Calculated properties

Al₃InP₃As (space group P3m1), using the InGa₃P₃As cell parameters by r2SCAN meta-GGA (remark: without LO-TO splitting) -> highest phonon wavenumber at q = 0 (without LO–TO splitting) 459 cm⁻¹
Pt₂MnSc (space group I4/mmm), using the TiMnPt₂ cell parameters by SevenNet-l3i5 (machine-learned potential) (remark: without LO-TO splitting) -> highest phonon wavenumber at q = 0 (without LO–TO splitting) 243 cm⁻¹
In₂Zn₂MgO₆ (space group R3m) by DFT (PBEsol) (remark: without LO-TO splitting) -> highest phonon wavenumber at q = 0 (without LO–TO splitting) 688 cm⁻¹
NbBiO₄ (space group Cmc2₁), +1.5% uniaxial deformation along [010] by r2SCAN meta-GGA (remark: without LO-TO splitting) -> highest phonon wavenumber at q = 0 (without LO–TO splitting) 879 cm⁻¹ [measured: unstrained NbBiO4 (Pnna): highest zone-centre phonon 894 cm⁻¹ (powder, Raman scattering at room temperature)]
HIrS₂ (space group P3m1) by PET-OMat-S (machine-learned potential) (remark: without LO-TO splitting) -> highest phonon wavenumber at q = 0 (without LO–TO splitting) 2402 cm⁻¹
In₅N₄P (space group R3m), -0.75% uniaxial deformation along [0001] by DFT (PBEsol) (remark: without LO-TO splitting) -> highest phonon wavenumber at q = 0 (without LO–TO splitting) 559 cm⁻¹
Sn₂ZrS₂Se₄ (space group P3m1), +2.4% uniaxial deformation along [0001], cell otherwise fixed by r2SCAN+D3(BJ) (remark: without LO-TO splitting) -> highest phonon wavenumber at q = 0 (without LO–TO splitting) 324 cm⁻¹
In4Se5S (space group Cm) by PET-OMat-S+D3(BJ) (machine-learned potential) (remark: without LO-TO splitting) -> highest phonon wavenumber at q = 0 (without LO–TO splitting) 279 cm⁻¹